- monoclinic Be1 Ga1 O6 Re1 (P21, No. 4): r²SCAN mass density 4.83 g/cc, energy relative to competing phases 44 meV/atom, cohesive energy E_c 5.51 eV per atom
- rhombohedral Pb3(PO4)2 (R-3m): GGA-PBE E_f -1.85 eV per atom; vs experimental value: Pb3(PO4)2 (C2/c): formation enthalpy = -2594 kJ/mol, or -2.068 eV/atom (298.15 K)
- hexagonal Ca2 Rh3 Si1 (P63/mmc, No. 194): r²SCAN mass density 6.75 g/cc, energy relative to competing phases 68 meV/atom, cohesive energy E_c 4.86 eV per atom, electronic density of states at the Fermi level N(E_F) 0.66 per eV per atom
- hexagonal Pa2 Re3 V1 (P63/mmc, No. 194): r²SCAN E_f -0.17 eV per atom
- tetragonal Cr1 Mn3 O4 (P-42m, No. 111): r2SCAN+U calculated E_g^dir 0.77 eV
- orthorhombic Ir1 Mo1 Pt1 (Pnma, No. 62): r²SCAN E_f -0.31 eV per atom
- orthorhombic Ba2 O6 Po1 Ti1 (Pmmn, No. 59): HSE06 with spin-orbit coupling calculated bandgap 3.01 eV
- hexagonal F6 Lu1 Y1 (P-6, No. 174): HSE calculated E_g^dir 10.70 eV
- rhombohedral sodium hexafluoroantimonate (R-3, No. 148): GGA-PBE volume per atom 18.2 Å³/atom; vs experimental value: NaSbF6 (Fm-3m): volume = 17.13 Å³/atom (diffraction)
- tetragonal Ba1 Cd2 Se4 Zn1 (I-42m, No. 121): r2SCAN+rVV10 magnetization M 0.00 μB per atom
- tetragonal Ba2 Mo5 N3 O6 (P-4m2, No. 115): r²SCAN magnetization M 0.00 μB per atom
- cubic rubidium hexachloroplumbate (Fm-3m, No. 225): DD-r2SCANH with spin-orbit coupling smallest vertical gap relative to the band gap E_g, both from DD-r2SCANH 0.00 eV